Simulation summary

| Crystal | Symmetry | System | Functional | Remark | Volume [A^3/atom] | observed |
|---|---|---|---|---|---|---|
| 3R-molybdenum(IV) sulfide | - | - | GFN1-xTB (tight binding) | doubtful: it relaxed to a cell whose proportions differ from the given one's by over 8% | 17.8 | volume = 17.68 Å³/atom (diffraction) |
| LiAg2 | Fd-3m | +1% biaxial strain in the (001) plane | MACE-MPA-0 (machine-learned potential) | - | 20.5 | - |
| TiMoVN3 | Imm2, no. 44 | P = 6 GPa | PBEsol | - | 9.1 | - |
| α-CsSnI3 | Pm-3m | +0.8% uniaxial strain along [001] | PBEsol | - | 47.0 | unstrained CsSnI3 (Pnma): volume = 43.59 Å³/atom (300 K, diffraction) |
| SnGe5C2 | P3m1, no. 156 | - | rev-vdW-DF2 | - | 17.6 | - |
| Bi2WO6 | Cmce | +1% uniaxial strain along [001] | PET-OMat-S (machine-learned potential) | - | 14.1 | unstrained Bi2WO6 (Pca21): volume = 13.53 Å³/atom (296 K, diffraction) |
| WMoO6 | Imma | at 6 GPa | MACE-MPA-0 (machine-learned potential) | - | 14.0 | - |
| Al2NP | P3m1, no. 156 | -2% biaxial strain parallel to (0001) | AM05 | - | 14.5 | - |
| HfZrN2 | R-3m | -0.75% biaxial strain in the (0001) plane | PW91 | - | 11.9 | - |
| B4N3P | Pmm2 | +1.2% uniaxial strain along [010] | PET-MAD-S 1.6 (machine-learned potential) | - | 7.3 | - |
| RbCaInP2 | P-4m2 | -2.4% biaxial strain in the (001) plane | PBEsol | - | 32.1 | - |
| thallium bismuth sulfide | R-3m, no. 166 | +1.5% biaxial strain parallel to (0001) | PBE | - | 28.3 | unstrained TlBiS2 (R-3m): volume = 26.59 Å³/atom (295 K, diffraction) |